Computed values

PET-OMat-S (machine-learned potential) predicts that a GaAlAsSb(11$\bar{2}$0) slab (R3m) (film 6.3 angstroms in thickness) has an E$_{surf}$ of 0.55 J m⁻². r²SCAN+SOC predicts that a tetragonal WSi$_2$(110) slab (film 20.4 angstroms in thickness) (remark: doubtful: it includes the strain energy of another functional's geometry) has an E$_{surf}$ of 2.38 J m⁻². PBE+D3(BJ) predicts that a sheet of SnPtSe4 (C2/m) (1 layer) has an electron affinity χ of 4.62 eV. DFT-PBE predicts that an AlCu(100) slab (C2/m) (film 12.9 angstroms in thickness) has a workfunction of 4.43 eV. DFT-PBE predicts that a 4H-Ag(0001) slab (film 16.9 angstroms in thickness) has a ⟨d$_{NN}$⟩ of 2.919 angstrom, an extent of the slab's atomic coordinates along the surface normal of 14.45 angstrom and a smallest interatomic separation of 2.919 angstrom. DFT-PBE predicts that a Ti$_2$NbCN$_2$(10$\bar{1}$0) slab (P$\bar{3}$m1) (film 7.9 angstroms in thickness) has a workfunction of 3.88 eV. DFT (LDA) gives a B19 TiPt(100) slab (Pmma) (film 13.7 angstroms in thickness) a workfunction of 4.38 eV. DFT-PBE gives neutral V$_{\mathrm{N}}$ (site 8 of 8) in SnGe$_2$Si$_3$N$_8$ (Pm) (28-atom simulation cell) (remark: doubtful) a net μ$_{spin}$ per cell of 0.125 Bohr magnetons and a highest spin magnetic moment among all atomic sites of 0.011 Bohr magnetons. MACE-MPA-0 (machine-learned potential) predicts that YNbO4 (P21) has a G$_{VRH}$ of 63.29 GPa, an E$_{Hill}$ of 163.2 GPa, a polycrystalline Poisson's ratio ν (Hill average) of 0.290, a polycrystalline longitudinal elastic wave velocity v$_l$ of 6.275 km/s, a polycrystalline transverse sound velocity of 3.414 km/s and a θ$_D$^el of 488.2 K. When Nb3Ir (Pm-3n) is measured, the Debye temperature is 409 K (polycrystal, calorimetric, low-temperature specific heat). DFT (r2SCAN) gives Nb3Ir (Pm-3n) a polycrystalline Poisson's ratio ν (Hill average) of 0.296, a polycrystalline longitudinal elastic wave velocity v$_l$ of 5.760 km/s, a polycrystalline transverse sound velocity of 3.100 km/s and a θ$_D$^el of 400.2 K. PET-OMAD-S+D3(BJ) (machine-learned potential) predicts that GaAl4Sb5 (Imm2) has a V/N of 28.1 Å^3/atom. RPBE gives a Li$_2$Bi$_2$Se$_3$S(100) slab (Imm2) (film 5.6 angstroms in thickness) a VBM depth below vacuum of 4.73 eV. DFT (r2SCAN) predicts that the (010) surface of AlBP2 (Cm) (6.6 Å film) has a VBM depth below vacuum of 5.40 eV. MACE-MPA-0 (machine-learned potential) predicts that a rutile CrO$_2$(001) slab (film 7.3 angstroms in thickness) has an E$_{surf}$ of 1.39 J m⁻². BLYP predicts that neutral La$_{\mathrm{i}}$ in La$_5$Sb$_3$ (P6$_3$/mcm) (32-atom simulation cell) has a density of states within about 0.4 eV of the Fermi energy of 1.048 states/eV per atom. WC gives O$_{\mathrm{N}}$ in TiN (on 1 of 16 sublattice sites) (remark: doubtful: it includes the strain energy of another functional's geometry) a substitutional energy of -1.37 eV. DFT (LDA) gives neutral V$_{\mathrm{Si}}$ (next to 1 Ge and 3 Si) in Sn$_3$Ge$_4$Si$_3$ (Cm) (supercell size: 30 atoms, reference: pure elements) (remark: doubtful: it includes the strain energy of another functional's geometry) a formation enthalpy of 1.07 eV. DFT-PBE gives a 2D form of NbSnS$_4$ (C2/m) (1L) a density of states within about 0.2 eV of the Fermi energy of 0.438 states/eV per atom. DFT-PBE gives a Si$_2$CGe(11$\bar{2}$0) slab (P3m1) (film 6.9 angstroms in thickness) an E$_{surf}$ of 0.27 J m⁻². DFT-PBE gives Ga4SnO8 (C2/m) (remark: doubtful: it includes the strain energy of another functional's geometry) a ΔH$_f$ of -1.71 eV atom⁻¹. DFT-PBEsol predicts that a neutral Al vacancy (site 2 of 2) in Al2Se3 (Cc) (30-atom cell, Se-rich) has a formation enthalpy of 1.70 eV. PBE+D3(BJ) predicts that a Ga$_2$AlBAs$_4$(11$\bar{2}$0) slab (P3m1) (film 9.6 angstroms in thickness) (remark: doubtful: it includes the strain energy of another functional's geometry) has an E$_{surf}$ of 0.59 J m⁻². PET-OMat-S (machine-learned potential) gives Al$_2$In$_2$PAs$_2$Sb (Cmmm) a G$_{VRH}$ of 20.16 GPa, an E$_{Hill}$ of 54.83 GPa, a maximum zone-centre phonon frequency ω$_{max}$ of the modelled cell of 237.0 1/cm, a polycrystalline Poisson's ratio ν (Hill average) of 0.360, a polycrystalline longitudinal elastic wave velocity v$_l$ of 4.082 km/s and a polycrystalline transverse sound velocity of 1.909 km/s. DFT-PBEsol predicts that K$_2$FCl (Pma2) (remark: doubtful) has an orientationally averaged effective hole mass (harmonic average) of 5.573 m_0. MACE-MPA-0+D3(BJ) (machine-learned potential) gives Cs$_2$BiSbO$_4$ (C2) (remark: doubtful: it relaxed to a cell whose proportions differ from the given one's by over 8%) a K$_0$ of 25 GPa. Experimentally, TaS2 (P63/mmc) has a work function of 5.6 eV. optB88-vdW gives a 2D form of 3R-TaS$_2$ (R3m) (1L) a workfunction of 6.22 eV. DFT-PBE gives a ScAg$_2$(110) slab (I4/mmm) (film 12.6 angstroms in thickness) a density of states within about 0.2 eV of the Fermi energy of 0.665 states/eV per atom. PET-OMat-S+D3(BJ) (machine-learned potential) predicts that Cl$_{\mathrm{Se}}$ (site 1 of 2) in rhombohedral InSe (on 1 of 14 sublattice sites) has a substitutional energy of -0.40 eV. DFT-PBE gives an InGaNAs(11$\bar{2}$0) slab (P3m1) (film 7.6 angstroms in thickness) a VBM depth below vacuum of 5.08 eV. As measured, PbSe (Fm-3m) has an electron affinity of 4.2 eV. DFT (r2SCAN) gives a rock salt PbSe(001) slab (film 6.2 angstroms in thickness) an electron affinity χ of 2.90 eV. PBE+D3(BJ) gives a 2D form of In$_3$GaTe$_2$Se$_2$ (Cm) (number of layers: 2) an orientationally averaged effective hole mass (harmonic average) of 1.698 m_0. HSE03 gives a sheet of Sb4SeS5 a calculated band-gap energy of 1.68 eV.